Computed values

1. corrosive sublimate [No. 62], ε_biax = +4.5% in the (100) plane: DFT-LDA calculated minimum direct band gap 2.869 eV; vs observed: unstrained HgCl2 (Pnma): band gap = 4.4 eV
2. NaCoC4O4 [No. 119]: DD-PBE0 calculated minimum direct band gap 6.393 eV
3. caesium lead bromide [No. 38]: GGA-PBEsol calculated minimum direct band gap 1.639 eV
4. C6H8N3O5Re [P-1]: r2SCAN+D3(BJ) calculated minimum direct band gap 3.574 eV
5. C14H10Br2 [No. 14], 1 GPa: DD-RSH-CAM calculated minimum direct band gap 6.003 eV
6. SnY4S7 [No. 164], 1 GPa: B3PW91 calculated minimum direct band gap 2.528 eV
7. Pb3Ge3S2Se4 [No. 164]: HSE calculated minimum direct band gap 0.456 eV, hole effective mass (harmonic mean over directions) 0.097 m_e
8. C4H2N2O4 [No. 14], 6 GPa: DFT-LDA calculated minimum direct band gap 1.852 eV
9. HfZr2Pt4Bi4 [I-42m], on the lattice of HfZr2Pt4Sb4: HSE calculated minimum direct band gap 1.461 eV
10. BaCaTi2O6 [No. 25], ε_biax = -2.4% in the (100) plane: evGW@r2SCAN calculated minimum direct band gap 4.577 eV
11. Lu2Cu2SrPbTe6 [No. 38]: HISS calculated minimum direct band gap 1.941 eV
12. Ag2ZnGeSe2Te2 [C2]: PBEsol+D3(BJ) (remark: doubtful: the gap is so narrow that the bands may be crossed or inverted) calculated minimum direct band gap 0.039 eV
13. carbon bisulfide [No. 136], 1.5 GPa: MGGAC calculated minimum direct band gap 3.108 eV
14. cobalt phosphoselenide [No. 14], ε_biax = -1.2% in the (100) plane: TASK calculated minimum direct band gap 0.956 eV
15. Mn2HfTeO8 [Cmmm], spins alternating (001) planes: mBEEF calculated minimum direct band gap 1.444 eV
16. Ag2ZnGa2S5 [No. 8], ε_biax = -1.5% in the (001) plane: r2SCANh calculated minimum direct band gap 1.681 eV
17. Ag4Zn2SnSiO8 [No. 1], -2.4% biaxial (100) strain at constant perpendicular cell length: evGW0@r2SCAN calculated minimum direct band gap 1.599 eV
18. OCl2 [No. 141], 1 GPa: HSE06+D3 calculated minimum direct band gap 3.115 eV
19. BiBr3 [P21/c], -0.5% uniaxial strain along [010]: PBE0@PBE calculated minimum direct band gap 4.129 eV
20. MgGeN2 [R-3m], -0.5% uniaxial strain along [1-100]: r2SCAN+D3(BJ) calculated minimum direct band gap 3.620 eV; vs observed: MgGeN2 (Pna21): band gap = 4.28 eV (film, optical transmittance)
21. beryllium diphosphide [No. 14], 10 GPa: HSE calculated minimum direct band gap 1.685 eV
22. InB3N4 [Cm]: r2SCAN+rVV10 calculated minimum direct band gap 0.679 eV
23. Ag3CuSe2 [No. 155], ε_biax = -0.5% in the (11-20) plane: r2SCAN+SOC (remark: doubtful: the gap is so narrow that the bands may be crossed or inverted) calculated minimum direct band gap 0.407 eV
24. HgMgTe2 [No. 160]: vdW-DF calculated minimum direct band gap 0.379 eV
25. Xe [Im-3m]: GW (G0W0 from HSE06) calculated minimum direct band gap 9.889 eV, median energy of optical transitions 13.74 eV; vs observed: Xe (fcc, Fm-3m): band gap = 9.3 eV
26. InAl4PSb4 [No. 82]: M05 calculated minimum direct band gap 2.594 eV
27. Sc3Ag3Te2Se4 [No. 12], strained +2.25% in shear between [001] and [010]: BLYP calculated minimum direct band gap 1.020 eV
28. Zn2SeTe [No. 156]: r²SCAN calculated minimum direct band gap 0.991 eV; vs observed: ZnSe0.5Te0.5 (alloy, F-43m): band gap = 2.3 eV
29. CdHgZn2Te2Se2 [No. 1]: HSE calculated minimum direct band gap 1.240 eV, hole effective mass (harmonic mean over directions) 0.207 m_e
30. silicon tetrahydride [No. 217], ε_biax = -2.4% in the (111) plane: r2SCAN+rVV10 calculated minimum direct band gap 7.191 eV
31. Al2B4As3PSb2 [No. 8], uniaxial strain ε = +3% along [010]: r2SCANh+SOC calculated minimum direct band gap 0.935 eV
32. Sr2Bi2O7 [No. 12]: GW (G0W0 from HSE06) calculated minimum direct band gap 3.713 eV